First-principles data

In the lab, Mg2Si (Fm-3m) shows a formation enthalpy of -67 kJ/mol.
Task: estimate the RPA@r²SCAN result for Mg2Si [P63/mmc].
Answer: enthalpy of formation 0.16 eV per atom

Task: estimate the HSE06 result for TaNb3C2N2 [P-6m2] (remark: doubtful: it includes the strain energy of another functional's geometry).
Answer: enthalpy of formation -0.94 eV per atom

Task: estimate the r²SCAN result for TaRh [Cmcm].
Answer: enthalpy of formation -0.48 eV per atom

Task: estimate the r²SCAN result for Pt2IrZn [Cmmm].
Answer: enthalpy of formation -0.27 eV per atom

Task: estimate the WC result for Au1 C4 Cu1 Rb2 [No. 47].
Answer: enthalpy of formation 0.37 eV per atom

Q: What does r²SCAN give for Bi1 K3 Nb2 O9 [No. 164]?
A: The enthalpy of formation is -2.26 eV per atom.

Q: What does r²SCAN give for TiNb2C2 [Immm]?
A: The enthalpy of formation is -0.75 eV per atom.

Task: estimate the PBEsol result for As1 N4 P1 Sr1 [No. 9].
Answer: enthalpy of formation -0.51 eV per atom

Task: estimate the PBEsol result for Co2Fe3 [C2/m].
Answer: enthalpy of formation 0.01 eV per atom

Q: What does AM05 give for Ag1 Au1 Cl6 Sn1 Sr1 [No. 146] (remark: doubtful: it includes the strain energy of another functional's geometry)?
A: The enthalpy of formation is -1.04 eV per atom.

Q: What does HSE06 give for orthorhombic CsPbBr3?
A: The enthalpy of formation is -1.46 eV per atom.

Q: What does r²SCAN give for Cs1 Ir1 O6 Rb2 [No. 225]?
A: The enthalpy of formation is -1.01 eV per atom.